DFT results

When FeCo3Pd (P1) (Cm order) is calculated with GGA-PBEsol, the average volume per atom is 11.5 Å³ per atom. When Hf5Cd4Al (P4/mmm) (+1.5% biaxial strain in the (001) plane) is calculated with HSE06 hybrid DFT, the average volume per atom is 20.8 Å³ per atom. We ran MACE-MPA-0 (machine-learned potential) on K2TaBr6 (Fm-3m) and found that its average volume per atom is 34.3 Å³ per atom. When TiMoCo4Ag2 (P-4m2) is calculated with MACE-MPA-0 (machine-learned potential), the average volume per atom is 13.6 Å³ per atom. Measurements on Mn (I-43m) at ambient pressure find a volume of 12.20 Å³/atom (diffraction). We ran MEAM (force field) on Mn (Fm-3m) (at 10 GPa) and found that its average volume per atom is 11.7 Å³ per atom. Experimentally, C4F12O5Sb2 (C2/c) at ambient pressure has a volume of 14.76 Å³/atom (diffraction). We ran r²SCAN+D4 on C4F12O5Sb2 (C2/c) (at 3 GPa) and found that its average volume per atom is 11.9 Å³ per atom. When IrAg7 (Fm-3m) is calculated with mBEEF, the average volume per atom is 16.7 Å³ per atom. Measurements on Sr2FeMoO6 (I4/mmm) find a volume of 12.28 Å³/atom (diffraction). We ran PET-OMat-S (machine-learned potential) on strontium iron molybdate (No. 123) and found that its average volume per atom is 12.8 Å³ per atom. Experiment gives C4H10N2O4 (P212121) at ambient pressure a volume of 8.11 Å³/atom (diffraction). We ran HSE06+D3(BJ) on C<sub>4</sub>H<sub>10</sub>N<sub>2</sub>O<sub>4</sub> (No. 19) (under 4 GPa pressure) and found that its average volume per atom is 7.0 Å³ per atom. We ran r2SCAN meta-GGA on HgCuAgGeSe<sub>4</sub> (No. 40) (-1.2% axial strain in the [100] direction) and found that its average volume per atom is 25.1 Å³ per atom. We ran GAM on ordered Cd<sub>0.25</sub>Hg<sub>0.75</sub>Te (No. 31) ((001) plane strained biaxially by -2.25%) and found that its average volume per atom is 38.1 Å³ per atom. When HgSnSe<sub>2</sub> (No. 122) is calculated with B1WC, the average volume per atom is 32.6 Å³ per atom. When C<sub>2</sub>ZnN<sub>2</sub>Te<sub>2</sub> (No. 12) (under 0.5 GPa pressure) is calculated with LDA+U, the average volume per atom is 20.5 Å³ per atom. When Nb<sub>2</sub>Ca<sub>3</sub>O<sub>8</sub> (No. 166) is calculated with r2SCAN meta-GGA, the average volume per atom is 14.5 Å³ per atom. When Co<sub>4</sub>Cu<sub>2</sub>AgIr (No. 156) is calculated with r2SCAN meta-GGA, the average volume per atom is 13.3 Å³ per atom. We ran r2SCAN meta-GGA on PtSrF<sub>6</sub> (No. 225) ((001) plane strained biaxially by +1.5%) and found that its average volume per atom is 21.0 Å³ per atom. We ran MS1 on ReRu3 (P63/mmc) and found that its average volume per atom is 13.6 Å³ per atom. We ran r2SCAN meta-GGA on TeSe (No. 225) and found that its average volume per atom is 27.1 Å³ per atom. When In<sub>3</sub>CuAg<sub>4</sub> (No. 156) ((11-20) plane strained biaxially by +0.8%) is calculated with PET-OMat-S (machine-learned potential), the average volume per atom is 19.8 Å³ per atom. When SnPbTeSe (No. 25) is calculated with MS-B86bl, the average volume per atom is 31.5 Å³ per atom. We ran MACE-MPA-0 (machine-learned potential) on CaGe4O9 (C2) (-1% biaxial strain in the (010) plane) and found that its average volume per atom is 12.5 Å³ per atom. Measurements on unstrained SrTiO3 (I4/mcm) find a volume of 11.84 Å³/atom (diffraction). We ran GGA-PBEsol on antiferrodistortive strontium titanium oxide ((001) plane strained biaxially by -1%) and found that its average volume per atom is 11.7 Å³ per atom. When Au<sub>6</sub>TiZr<sub>2</sub>Hf<sub>3</sub> (No. 35) is calculated with GGA-PBEsol, the average volume per atom is 18.6 Å³ per atom. When Lu<sub>4</sub>AgLi<sub>3</sub>Te<sub>8</sub> (No. 164) is calculated with r2SCAN meta-GGA, the average volume per atom is 27.8 Å³ per atom.